When the (100) facet of θ-Al2O3 (film thickness 5.7 Å) is calculated with DFT (LDA), the CBM depth below vacuum is 2.89 eV. In the lab, Al2O3 (phase not stated) shows an electron affinity of 1 eV.
When the (110) facet of zinc-blende CdTe (film thickness 14.0 Å) is calculated with PBE0@PBE, the CBM depth below vacuum is 3.64 eV. Experimentally, CdTe (F-43m) has an electron affinity of 4.28 eV.
When the (11-20) facet of Al4 N3 P1 (space group P3m1, #156) (film thickness 6.5 Å) is calculated with DFT (r2SCAN), the CBM depth below vacuum is 3.13 eV.
We ran revPBE on the (100) facet of Pb4 Se3 Te1 (space group C2/m, #12) (film thickness 14.3 Å) (remark: doubtful: the cells may differ in a second way, such as a distortion that only some of them made, so their differences needn't come from the stated change) and found that its CBM depth below vacuum is 3.95 eV.
We ran r²SCAN+rVV10 on a 2D form of Ge2 S1 Se1 (space group P2_1/m, #11) (3 monolayers) and found that its CBM depth below vacuum is 3.57 eV.
We ran DFT (LDA) on the (001) surface of ZrOS (space group P213) (11.5 Å film) and found that its CBM depth below vacuum is 3.18 eV.
When the (100) facet of Al5 As3 P2 (space group I-4m2, #119) (film thickness 7.9 Å) is calculated with DFT (r2SCAN), the CBM depth below vacuum is 4.19 eV.
When the (010) surface of HfZrO4 (space group Pmmn) (3.6 Å film) is calculated with DFT-PBEsol, the CBM depth below vacuum is 2.51 eV.
We ran PBE+D3(BJ) on the (100) facet of Al1 Ga2 N3 (space group Imm2, #44) (film thickness 7.9 Å) and found that its CBM depth below vacuum is 3.78 eV.
When the (100) facet of O4 Sn1 Ti1 (space group I-4m2, #119) (film thickness 7.6 Å) is calculated with DFT (LDA), the CBM depth below vacuum is 4.60 eV.
When the (0001) facet of Mg2 O8 Pt3 (space group R-3m, #166) (film thickness 9.7 Å) is calculated with DFT-PBE, the CBM depth below vacuum is 5.21 eV.
When a 2D form of Bi1 Sb1 Se1 Te2 is calculated with DFT-PBE (remark: doubtful), the CBM depth below vacuum is 4.85 eV.